Simulation summary

PBEsol+SOC gives CoPtCu6 (P-6m2, hexagonal) a magnetization M of 0.18 μB/atom.
vdW-DF-cx gives H4FeO2Cl2 (C2/m) (+3% uniaxial strain along [001], other dimensions held) a magnetization M of 0.44 μB/atom. In experiments on unstrained H4FeO2Cl2 (C2/m), the saturation moment per atom is 0.4722 μB (in a saturating field, 4 K, static-field magnetization).
GGA-PBEsol gives MoCo5 (Cmmm) (-3% biaxial strain in the (100) plane) a magnetization M of 0.59 μB/atom.
PBEsol+SOC predicts that NbMo2CrN2 (P4mm, tetragonal) (+2% biaxial strain in the (001) plane) has a magnetization M of 0.32 μB/atom.
HSE predicts that CrMnAl2 (P4/mmm, tetragonal) has a magnetization M of 1.79 μB/atom.
r²SCAN gives SrMn7O12 (Im-3, cubic) (-1% biaxial strain in the (001) plane) a magnetization M of 1.35 μB/atom.
GGA-PBEsol gives TiMnCo6 (P4/mmm, tetragonal) a magnetization M of 0.03 μB/atom.
LDA+SOC predicts that FeCo (Pnma, orthorhombic) has a magnetization M of 1.81 μB/atom. When FeCo (ordered CsCl type, Pm-3m) is measured, the saturation moment per atom is 2.5 μB (298 K, atomically ordered, approximate value).
DFT-LDA gives V2ZrCo3 (P4/mmm, tetragonal) a magnetization M of 0.22 μB/atom.
HSE predicts that AlCoNi2C (P4/mmm) has a magnetization M of 0.36 μB/atom.
optPBE-vdW predicts that CoPt4Ni3 (I4/mmm, tetragonal) has a magnetization M of 0.66 μB/atom.
HSE gives PrAgAl3 (I4mm, tetragonal) (+1.5% biaxial strain in the (100) plane) a magnetization M of 0.41 μB/atom.
DFT-LDA gives Co6Cu2AgAl6 (Fmmm, orthorhombic) a magnetization M of 0.42 μB/atom.
r2SCAN+rVV10 predicts that FePtF6 (P-31c, trigonal) has a magnetization M of 0.50 μB/atom.
optPBE-vdW predicts that ZrMn6GaPb5 (P-6m2, hexagonal) (remark: not the ground state) has a magnetization M of 1.07 μB/atom.
HSE predicts that Ba2YFe3O8 (P4/mmm, tetragonal) (-2.25% biaxial strain in the (100) plane) has a magnetization M of 1.07 μB/atom.
HSE gives PuSe2 (P4/nmm) (+1.5% biaxial strain in the (001) plane, other dimensions held) a magnetization M of 1.65 μB/atom.
GGA-PBEsol predicts that Ag2Cu2O3 (I41/amd, tetragonal) (remark: doubtful) has a magnetization M of 0.04 μB/atom.
r²SCAN gives Cr3Te2Se2 (C2/m, monoclinic) (spins alternating (010) planes) a magnetization M of 0.00 μB/atom.
GGA-PBEsol gives V4Fe5Ga (P4/mmm) a magnetization M of 0.23 μB/atom.
PBEsol+SOC predicts that Rb3CrH6 (Fm-3m, cubic) has a magnetization M of 0.30 μB/atom.
PBEsol+U gives GdCoPbSi2 (Aem2, orthorhombic) (at 10 GPa) a magnetization M of 1.41 μB/atom.
DFT-LDA gives HgCr2O4 (mercury chromite) (I41/amd, tetragonal) (-1% biaxial strain in the (100) plane) a magnetization M of 0.00 μB/atom.
GGA-PBEsol gives Ca2NiN2 (I4/mmm, tetragonal) (+3.6% shear strain between [001] and [110]) (remark: doubtful: it relaxed to a cell whose proportions differ from the given one's by over 8%) a magnetization M of 0.00 μB/atom.
HSEsol gives Rb2VBr5 (I4mm) (-2.4% uniaxial strain along [001]) a magnetization M of 0.25 μB/atom.
HLE17 gives PuPt (R-3m, rhombohedral) (remark: not the ground state) a magnetization M of 3.40 μB/atom. Measurements on PuPt (CrB type, Cmcm) find a saturation moment per atom of 0.1 μB (approximate, magnetization).
AM05 gives Ti2Fe2Rh2ZnAl (P-4m2, tetragonal) a magnetization M of 0.05 μB/atom.
r²SCAN predicts that MnS (manganese(II) sulfide) (P63mc, hexagonal) (remark: not the ground state) has a magnetization M of 2.50 μB/atom.
HSE gives Fe4Ir2GaGe (P-4m2, tetragonal) a magnetization M of 1.62 μB/atom.
HSE gives CuSnGeO5 (C2/c, monoclinic) (on the lattice of CdSnGeO5) a magnetization M of 0.12 μB/atom.
HSE predicts that Cr4AgZnO8 (F-43m, cubic) has a magnetization M of 0.79 μB/atom.
r²SCAN predicts that Co2CuIn4 (C2/m, monoclinic) (on the lattice of Co2CuAl4) has a magnetization M of 0.27 μB/atom.